compound & symmetry & system & measured & theory & calculated band gap [eV] \\
\hline
Pb2TiSnO6 & P4/mmm & - & - & PBE0 & 3.77 \\
trigonal Al₃SbAs₂ & #156 & - & - & PBE0 & 2.01 \\
trigonal Sn₂SSe₂Te & #164 & at the lattice parameters of Mo₂SSe₂Te & - & PBEsol & 0.00 \\
TiO2-II & Pbcn & +1% uniaxial strain along [001], other dimensions held & TiO2 (Pbcn): band gap 3.18 eV (powder, nanostructure, valence-loss EELS and UV-VIS diffuse reflectance) & PBEsol0 & 4.86 \\